Calculated properties

compound  symmetry  functional  remark  result  lab value
CsSbO2  #15  G0W0 with spin-orbit coupling  -  calculated E_g 4.39 eV  -
TiAuAl  #194  r2SCAN+rVV10  -  volumetric mass density 9.28 g cm⁻³; energy of cohesion 4.71 eV atom⁻¹; density of states at the Fermi energy 0.57 per eV per atom  -
Ga3AsS3  #7  r2SCAN  -  magnetic moment per atom 0.00 Bohr magnetons per atom  -
In3NbTe4  #217  r2SCAN+rVV10  -  volume 34.0 Å^3/atom  -
HfSb  #194  r2SCAN  -  E_f -0.59 eV atom⁻¹  -
Li2BeSi  #194  PBEsol  -  E_f -0.20 eV atom⁻¹  -
Ba2B3S6Br  #155  HSE06  without LO-TO splitting  maximum zone-center phonon frequency (no LO-TO splitting) 957 cm^-1  -
mercury(I) oxide (Hg2O)  #14  r2SCAN  -  volumetric mass density 11.33 g cm⁻³; energy of cohesion 1.50 eV atom⁻¹  -
Na3Li3Sc2F12  Ia-3d  HSE06  -  calculated smallest direct band-gap energy E_g,dir 9.51 eV  -
CsTi2Bi2N  #123  r2SCAN+rVV10  -  volume 25.8 Å^3/atom  -
SmTcPO  #129  PBEsol, quasi-harmonic to first order  -  direction-averaged linear CTE at 300 K from PBEsol 7.5 10⁻⁶/K; linear thermal expansivity α averaged from 300 K to 1000 K using the PBEsol functional 8.3 10⁻⁶/K; PBEsol Grüneisen parameter γ at 300 K 1.10  -
Li3AgCr2O8  C2/m  r2SCAN  -  E_f -1.87 eV atom⁻¹  -
Tl2Hg3Se4  #15  r2SCAN+rVV10  -  volume 27.7 Å^3/atom  volume 27.26 Å³/atom (293 K, diffraction)
Sc2ZrB4H2  #166  r2SCAN  -  E_f -0.86 eV atom⁻¹  -
Tl18VO4(PO4)5  P3  r2SCAN+rVV10  -  volumetric mass density 7.88 g cm⁻³; energy relative to competing phases 1 meV/atom; energy of cohesion 4.47 eV atom⁻¹  -
RbAu3Se2  #164  HSE06  -  calculated smallest direct band-gap energy E_g,dir 2.55 eV  -
galena (lead sulfide)  -  HSE06  -  calculated E_g 0.87 eV  band gap 0.4 eV (galena)
Zr2N2ICl  #59  r2SCAN+rVV10  -  volume 21.9 Å^3/atom  -
LiNi2CrO4  #139  r2SCAN+U  -  volume 8.8 Å^3/atom  -
Na2CuAs  Cmcm  r2SCAN  -  E_f -0.47 eV atom⁻¹  -
ThAuSn  #187  r2SCAN  -  E_f -0.70 eV atom⁻¹  -
NiCr2Se3S  #8  r2SCAN  -  volume 18.1 Å^3/atom  -
lutetium carbodiimide (Lu2(CN2)3)  #155  HSE06  -  calculated E_g 4.93 eV  -
Lu6YOs3  P4/mmm  r2SCAN  -  calculated E_g 0.00 eV  -